Computed values

Formula & Symmetry & Method & Result & measured \\
\hline
LaGeI & P-3m1 & PBE & calculated density 5.24 g/cm³; formation energy with respect to competing phases -9 meV/atom; E_coh per atom 4.24 eV atom⁻¹; N(E_F) 0.41 per eV per atom & - \\
NiB & P2_13 & PBE & formation enthalpy 0.0 eV atom⁻¹ & NiB (Cmcm): formation enthalpy = -46 kJ/mol (quoted from thermochemical reference data) \\
LiMgAlAs2 & P-4m2 & HSE06 & calculated smallest direct gap 1.51 eV & - \\
SrAl2Te4 & I422 & PBE & calculated E_g 1.4 eV & - \\